First-principles data

With PET-OMat-S (machine-learned potential), we obtain for BaSr5Ni2O8 (C2) a volume per atom of 17 Å^3/atom. With MACE-MPA-0 (machine-learned potential), we obtain for Ru2Al3 (I4/mmm) a volume per atom of 14 Å^3/atom. When unstrained Pt (Fm-3m) is measured, the volume is 15.09 Å³/atom (diffraction). With DFT (r2SCAN), we obtain for Pt (Fm-3m) (+0.5% biaxial strain in the (110) plane) a volume per atom of 15 Å^3/atom. Calculations on TaTiSi2C4 (P3m1) with BLYP yield a volume per atom of 13 Å^3/atom. With DFT (r2SCAN), we obtain for InGa6P7 (R3m) (biaxially strained by +1% in the (0001) plane) a volume per atom of 21 Å^3/atom. Experimentally, WS2 (R3m) at ambient pressure has a volume of 17.74 Å³/atom (diffraction). With PET-OMat-S+D3(BJ) (machine-learned potential), we obtain for 3R-tungsten(IV) sulfide (R3m) (at a pressure of 1.5 GPa) a volume per atom of 17 Å^3/atom. With optPBE-vdW, we obtain for ScAlN2 (I41/amd) (-0.75% biaxial strain in the (001) plane) a volume per atom of 10 Å^3/atom. Experiment gives unstrained WB (I41/amd) a volume of 10.27 Å³/atom (diffraction). With hybrid DFT (HSE06), we obtain for β-WB (Cmcm) (-2.4% uniaxial strain along [010]) a volume per atom of 10 Å^3/atom. Calculations on WMoO6 (R3m) (+1% uniaxial strain along [0001]) with DFT (r2SCAN) yield a volume per atom of 14 Å^3/atom. With CHGNet 0.3.0 (machine-learned potential), we obtain for MnCo2Al (Fm-3m) (-1.2% biaxial strain in the (111) plane) a volume per atom of 11 Å^3/atom. In the lab, CoGa (Pm-3m) at ambient pressure shows a volume of 11.98 Å³/atom (diffraction). With AM05, we obtain for β-CoGa (at a pressure of 9 GPa) a volume per atom of 11 Å^3/atom. Calculations on LiAgGa2S4 (I-42m) with HISS yield a volume per atom of 20 Å^3/atom.